Calculated properties

rocksalt mercuric selenide / HSE06 / volume 23.5 Å³/atom; vs measured: HgSe (F-43m): volume = 28.15 Å³/atom (diffraction)